Calculations on the (110) Al$_2$RhIr surface in P4/mmm (slab thickness = 8.4 Å) with r²SCAN+rVV10 yield a density of states N(E) averaged over approximately E$_F$ ± 0.2 eV of 0.407 states/eV per atom.
With GGA-PBEsol, we obtain for the (100) rutile iridium oxide surface (slab thickness = 4.5 Å) (remark: doubtful: it includes the strain energy of another functional's geometry) an E$_{surf}$ of 2.21 J m⁻².
Calculations on GaAl$_2$Li$_3$O$_6$ in C2/m with MACE-MPA-0 (machine-learned potential) yield a B$_0$ of 151 GPa.
With HSE06@PBE, we obtain for Si$_2$CO$_6$ in C2 a calculated width of the largest electronic gap close to E$_F$ of 8.069 eV and a calculated energy gap between occupied and unoccupied states of 8.069 eV.
With PW91, we obtain for ordered W$_{0.5}$Mo$_{0.5}$Si$_2$ in P4/mmm a calculated electronic band gap of 0.00 eV.
With r²SCAN, we obtain for a B atom occupying a P lattice site (B_P) (next to 2 Mo and 4 Ta) in orthorhombic TaWMo2P4 in No. 25 (x_B = 12.5%) a density of states N(E) averaged over approximately E$_F$ ± 0.4 eV of 0.351 states/eV per atom.
With optB88-vdW, we obtain for W replacing Mo in Al$_4$Ag$_2$MoTi in P4/mmm (1/4 substitution) a density of states N(E) averaged over approximately E$_F$ ± 0.4 eV of 0.642 states/eV per atom, a spin polarization around the Fermi energy of 10.60 %, a net μ$_{spin}$ per cell of 7.374 μ_B and a highest spin moment of any atom of 0.940 μ_B.
Calculations on a neutral vacancy on the In sublattice (site 1 of 4) in ordered In$_{0.8}$Ga$_{0.2}$P$_{0.8}$As$_{0.2}$ in Cm (30-atom simulation cell) with DFT-LDA yield a calculated energy gap between occupied and unoccupied states of 0.000 eV.
Calculations on the (10$\bar{1}$0) delafossite CoPdO$_2$ surface (slab thickness = 4.1 Å) with GGA-PBE yield an average nearest-neighbour interatomic distance of 1.867 angstrom, a vertical distance between the film's topmost and bottommost nuclei of 3.644 angstrom and a minimum interatomic distance of 1.798 angstrom.
With r²SCAN, we obtain for the (100) surface of PtNiGe2 in Pmn21 (3.6 Å film) a work function Φ of 5.07 eV.
Calculations on ordered Mg$_{0.5}$Zn$_{0.5}$Se in R$\bar{3}$m with revPBE+D3(BJ) (remark: doubtful: it includes the strain energy of another functional's geometry) yield a formation energy of -0.86 eV/atom.
With optB88-vdW, we obtain for Ta3Nb2Si2C3 in Imm2 a formation energy of -0.16 eV/atom.
Calculations on ordered Al$_{2.5}$Ga$_{0.5}$N$_2$P in P31m with GGA-PBEsol yield a B$_0$ of 139 GPa.
With GGA-PBE, we obtain for Al$_2$NiCo in Imm2 a length of lattice vector a of 4.059 angstrom, a unit cell dimension b of 5.772 angstrom and a cell length c of 12.19 angstrom.
With revPBE, we obtain for the (111) L12 NiFe$_3$ surface (slab thickness = 8.1 Å) (remark: doubtful: it includes the strain energy of another functional's geometry) an E$_{surf}$ of 1.88 J m⁻².
Calculations on the (11-20) surface of delafossite AgInO2 in R-3m (6.6 Å film) with HSEsol yield a calculated minimum vertical band gap of 1.745 eV. Experiment gives bulk AgInO2 (3-layer polytype, R-3m) a smallest direct gap of 3.0 eV (powder, diffuse reflectance).
Calculations on the (010) TaGeSi surface in Fdd2 (slab thickness = 10.9 Å) with DFT-LDA yield a density of states N(E) averaged over approximately E$_F$ ± 0.2 eV of 0.619 states/eV per atom.
With PBE+D3(BJ), we obtain for Nb substituting for Mo in TaMoS4 in P-6m2 (1 in 4) (remark: doubtful) a density of states N(E) averaged over approximately E$_F$ ± 0.4 eV of 0.449 states/eV per atom.
With GGA-PBEsol, we obtain for the (11$\bar{2}$0) ordered In$_{0.5}$Ga$_{0.5}$As$_{0.75}$Sb$_{0.25}$ surface in R3m (slab thickness = 10.6 Å) a calculated electronic band gap of 0.64 eV.
With DFT-LDA, we obtain for a neutral vacancy on the Bi sublattice in bismuth oxyselenide in I4/mmm (25-atom simulation cell) (remark: doubtful: the moment doesn't fit the electron count, so bands are partly filled on this k-mesh) a net μ$_{spin}$ per cell of 1.34 μ_B and a highest spin moment of any atom of 0.220 μ_B.
With r²SCAN, we obtain for a nanosheet of Sn6TeSSe10 (remark: doubtful) a VBM depth below vacuum of 6.17 eV.
With GGA-PBEsol, we obtain for the (11$\bar{2}$0) ordered Ga$_{0.5}$Al$_{0.5}$As surface in R3m (slab thickness = 4.0 Å) a conduction band minimum below the vacuum level of 3.77 eV.
Calculations on a sheet of Zr2S2SeTe in Pm (2 layers) with r²SCAN+D3(BJ)-ATM yield an energy of cleavage of 0.27 J m⁻².
Calculations on Se substituting for As in SrCu4As2 in R-3m (1 in 8) with r²SCAN yield a substitutional energy of -0.06 eV.